## LiEuPSe4 (Ama2)
PBE results
calculated band gap: 0.1 eV
experiment: band gap = 2.0 eV

## Tl3AsS4 (Pnma)
r2SCAN+D3 results
remark: D3 may have made this false
lattice constant a: 9.029 Å
lattice constant b: 11.066 Å
lattice constant c: 9.270 Å
experiment: a = 8.894, b = 10.855, c = 9.079 Å (diffraction, on the paper's own axes)

## YAG (yttrium aluminum garnet) (Ia-3d)
B3LYP results
isotropic shear modulus: 111 GPa
isotropic Young's modulus: 277 GPa
isotropic Poisson's ratio: 0.241
elastic constant C11: 321 GPa
elastic constant C12: 107 GPa
elastic constant C13: 107 GPa
experiment: shear modulus = 113 GPa, Young's modulus = 282 GPa (garnet, single crystal), Poisson's ratio = 0.25 (single crystal, 295 K, from measured single-crystal elastic constants), C11 = 334 GPa (garnet, single crystal, 300 K), C12 = 113 GPa (cubic)

## Nb-Ir compound NbIr (P4/mmm)
rev-vdW-DF2 results
lattice constant a: 2.859 Å
lattice constant c: 3.876 Å
experiment: a = 2.848, c = 3.863 Å (diffraction)

## K2CrO4 (Pnma)
AM05 results
volume: 17 Å³ per atom
experiment: volume = 16.84 Å³/atom (diffraction)

## α-Cd3P2 (P42/nmc)
MS2 results
volume: 23 Å³ per atom
experiment: Cd3P2 (Pn-3m): volume = 22.25 Å³/atom (diffraction)

## Tm-Pt compound TmPt3 (Pm-3m)
vdW-DF2 results
remark: 4f moments left out
magnetic moment: 0.0 μB per atom

## calcite-type cobalt(II) carbonate
r2SCAN, Reuss's bound, as under hydrostatic pressure results
bulk modulus: 131 GPa
experiment: bulk modulus = 125 GPa (calcite structure, powder, 300 K, high-pressure energy-dispersive XRD)

## B19 TiPt (Pmma)
r2SCAN+D3 results
remark: in its own antiferromagnetic order
magnetic moment: 0.0 μB per atom

## TbVO4 (I41/amd)
revPBE+D3 results
formation energy: -2.9 eV per atom

## barium zinc fluoride (Cmc21)
rev-vdW-DF2 results
elastic constant C33: 76.0 GPa
elastic constant C44: 17.7 GPa
elastic constant C66: 28.0 GPa

## CrB-type scandium monosilicide
PBEsol results
formation energy: -0.9 eV per atom

## diiron arsenide (P4/nmm)
rVV10 results
lattice constant a: 3.710 Å
lattice constant c: 5.790 Å
experiment: a = 3.627, c = 5.973 Å (Cu2Sb type)

## EuZnGeS4 (Fddd)
PBEsol results
spin moment of Eu: 6.68 μB

## Tl2BiP2S7 (C2/c)
vdW-DF3-opt2 results
formation energy: -0.4 eV per atom

## Li2WO3(TeO3) (P21/c)
vdW-DF-cx results
calculated least direct gap: 3.44 eV

## zinc-blende InP (F-43m)
B3LYP results
elastic constant C33: 91.8 GPa
elastic constant C44: 46.1 GPa
elastic constant C66: 46.1 GPa
experiment: C44 = 44.2 GPa (zinc-blende, single crystal, 298 K, average of three measurements, ultrasound velocity)

## dimercury dichloride (I4/mmm)
r2SCAN0 results
remark: the highest of several in any direction
LO phonon at Γ: 297 cm⁻¹

## rock-salt silver(I) bromide (Fm-3m), on the r2SCAN structure
RPA results
bulk modulus: 49 GPa
experiment: bulk modulus = 40.8 GPa (single crystal, 298 K, from single-crystal elastic constants)

## chalcopyrite zinc tin arsenide (I-42d)
r2SCAN+rVV10 results
formation energy: -0.2 eV per atom
experiment: formation enthalpy = -58.6 kJ/mol

## willemite (zinc silicate)
SCAN results
lattice constant a: 13.921 Å
lattice constant c: 9.270 Å
experiment: a = 13.94, c = 9.309 Å (willemite, phenacite type)

## praseodymium calcium oxyborate (Cm)
BLYP results
volume: 14 Å³ per atom
experiment: volume = 13.05 Å³/atom (296 K, diffraction)

## orthorhombic barium disilicate
LDA results
electronic permittivity: 2.84

## K2CuGa3Se6 (C2/c), on the r2SCAN+rVV10 structure
r2SCANh results
calculated band gap: 2.3 eV